{"formula": "TiZrSe₄", "sg": "P4̄m2", "case": "under an applied pressure of 0.5 GPa", "xc": "PET-OMAD-S (machine-learned potential)", "atomic volume [Å³/atom]": 21.9, "observed": "TiZrSe4 (P2/m) at ambient pressure: volume = 23.13 Å³/atom (diffraction)"}
{"formula": "β-zinc pyrovanadate", "case": "-3.6% axial strain in the [100] direction", "xc": "r²SCAN", "atomic volume [Å³/atom]": 12.0, "observed": "unstrained Zn2V2O7 (C2/m): volume = 12.71 Å³/atom (diffraction)"}
{"formula": "sodium niobate", "sg": "R3m", "case": "(0001) biaxial strain, ε = +0.75%", "xc": "SevenNet-0 (machine-learned potential)", "energy difference ΔE with respect to the unstrained lattice [meV/atom]": 1.053, "average in-plane normal stress (+ tensile, − compressive) [GPa]": 1.714}
{"formula": "TiZrSrBaO₆", "sg": "Pmmm", "case": "under an applied pressure of 2 GPa", "xc": "GGA-PBE", "atomic volume [Å³/atom]": 13.6}
{"formula": "Al₃Ag₂Co", "sg": "P3m1", "xc": "EAM (force field)", "remark": "doubtful: it relaxed to a cell whose proportions differ from the given one's by over 8%", "incompressibility [GPa]": 102}
{"formula": "Cu₂NiPt", "sg": "C2/m", "xc": "PET-OMat-S (machine-learned potential)", "isotropic shear modulus μ (Hill approximation) [GPa]": 67.97, "Young's modulus (Voigt–Reuss–Hill average) [GPa]": 181.4, "Poisson's ratio (Voigt–Reuss–Hill average)": 0.334, "longitudinal wave velocity of the polycrystalline aggregate [km/s]": 4.660, "transverse elastic wave velocity in the polycrystal [km/s]": 2.325, "Debye temperature from elastic wave velocities [K]": 334.0}
{"formula": "AlFeNAs", "sg": "P3m1", "xc": "GGA-PBE", "remark": "not the ground state", "formation energy per atom [eV per atom]": 0.10}
{"formula": "NiLuP", "sg": "F4̄3m", "xc": "PET-OMat-S+D3(BJ) (machine-learned potential)", "minimum optical phonon frequency ω_min at the Γ point (imaginary modes negative) [1/cm]": 219.5}
{"formula": "Al₂CuPt", "sg": "P2/m", "xc": "MACE-MPA-0 (machine-learned potential)", "minimum optical phonon frequency ω_min at the Γ point (imaginary modes negative) [1/cm]": 77.28}
{"formula": "rock salt indium monoselenide", "xc": "GGA-PBEsol", "D(E) averaged from about 0.2 eV below to about 0.2 eV above EF [states/eV per atom]": 0.518, "mean carrier speed at the Fermi energy [10⁵ m/s]": 8.168}
{"formula": "RbLiTa2O6", "sg": "R3m", "xc": "GGA-PBEsol", "formation energy per atom [eV per atom]": -2.68}
{"formula": "CdMgF₄", "sg": "Cmmm", "case": "(010) biaxial strain, ε = +1.5%", "xc": "HSE", "calculated direct gap Eg,dir [eV]": 6.534}
{"formula": "fluorite calcium fluoride", "case": "(001) biaxial strain, ε = +1.2%", "xc": "GGA-PBEsol", "energy difference ΔE with respect to the unstrained lattice [meV/atom]": 2.083, "average in-plane normal stress (+ tensile, − compressive) [GPa]": 2.151}
{"formula": "Sn3SiO8", "sg": "P2/m", "xc": "GLLB-SC", "calculated Eg [eV]": 3.65}
{"formula": "OsZrSr₃O₇", "sg": "I4mm", "xc": "GGA-PBEsol", "D(E) averaged from about 0.4 eV below to about 0.4 eV above EF [states/eV per atom]": 0.278, "degree of spin polarisation around EF [%]": 0.10}
{"formula": "HfPbLi₂Se₄", "sg": "Pmm2", "case": "under an applied pressure of 3 GPa", "xc": "GW (G0W0@PBE)", "calculated direct gap Eg,dir [eV]": 1.091}
{"formula": "ZnTe", "sg": "F-43m", "xc": "LDA", "calculated direct gap Eg,dir [eV]": 1.095, "observed": "band gap = 2.28 eV (zincblende, 300 K)"}
{"formula": "rhombohedral AlBiO₃", "xc": "GGA-PBEsol", "formation energy per atom [eV per atom]": -2.15}
{"formula": "GaAuHf", "sg": "P6̄m2", "xc": "PET-OMAD-S (machine-learned potential)", "atomic volume [Å³/atom]": 17.7}
{"formula": "MoSSe", "case": "sheet", "xc": "GGA-PBEsol", "remark": "without LO-TO splitting", "highest phonon wavenumber at q = 0 (without LO–TO splitting) [1/cm]": 428}
{"formula": "ZrGe₂SiO₈", "sg": "C2", "case": "(001) biaxial strain, ε = +1.5%", "xc": "GGA-PBEsol", "atomic volume [Å³/atom]": 17.4}
{"formula": "Sc₃B₅N₈", "sg": "Pmm2", "xc": "PET-OMat-S (machine-learned potential)", "remark": "doubtful: it includes the strain energy of another functional's geometry", "formation energy per atom [eV per atom]": -0.75}
{"formula": "SnSi", "sg": "F-43m", "case": "-4.5% biaxial strain in the (111) plane", "xc": "GGA-PBEsol", "remark": "without LO-TO splitting", "highest phonon wavenumber at q = 0 (without LO–TO splitting) [1/cm]": 364}
{"formula": "Eu2Cd6Al3", "sg": "R-3c", "xc": "PBE+U", "atomic volume [Å³/atom]": 24.1}
{"formula": "lithium bismuthate", "sg": "R3̄c", "xc": "GGA-PBEsol", "remark": "without LO-TO splitting", "highest phonon wavenumber at q = 0 (without LO–TO splitting) [1/cm]": 622}
{"formula": "Ti₃HfSi₃Ge", "sg": "Pm", "xc": "GGA-PBEsol", "mean distance between the hafnium site and the 7 closest atoms [Å]": 2.705}
{"formula": "Fe₄TaCa", "sg": "F4̄3m", "case": "(001) biaxial strain, ε = +3%", "xc": "GGA-PBEsol", "atomic volume [Å³/atom]": 13.9}
{"formula": "AlScY₂O₆", "sg": "P6̄m2", "case": "under an applied pressure of 9 GPa", "xc": "GGA-PBEsol", "minimum optical phonon frequency ω_min at the Γ point (imaginary modes negative) [1/cm]": 103.8, "mean electronic dielectric constant ε∞": 4.090, "directionally averaged long-wavelength refractive index": 2.022, "birefringence (ne − no)": -0.023}
{"formula": "AgYCs₂F₆", "sg": "Fm3̄m", "case": "(110) biaxial strain, ε = +3%", "xc": "PET-MAD-S 1.6 (machine-learned potential)", "atomic volume [Å³/atom]": 20.2}
{"formula": "GeBi3SbTe7", "sg": "P3m1", "case": "at 4 GPa", "xc": "HSE", "remark": "doubtful: the step to a band edge, which was taken from another method's bands, may not hold here", "calculated direct gap Eg,dir [eV]": 0.393}
{"formula": "Sn2Ge3Te5", "sg": "C2/m", "case": "+1.5% biaxial strain in the (001) plane", "xc": "MACE-MPA-0 (machine-learned potential)", "energy difference ΔE with respect to the unstrained lattice [meV/atom]": 3.156, "average in-plane normal stress (+ tensile, − compressive) [GPa]": 1.142}
{"formula": "Sr2ZrPbO6", "sg": "Pmm2", "case": "at 6 GPa", "xc": "GGA-PBEsol", "a-axis lattice constant [Å]": 4.103, "length of lattice vector b [Å]": 8.225, "c lattice constant [Å]": 4.179, "mass per unit volume [g/cm³]": 6.708, "avg. NN distance rNN [Å]": 2.154, "mean distance between the lead site and the 6 closest atoms [Å]": 2.089}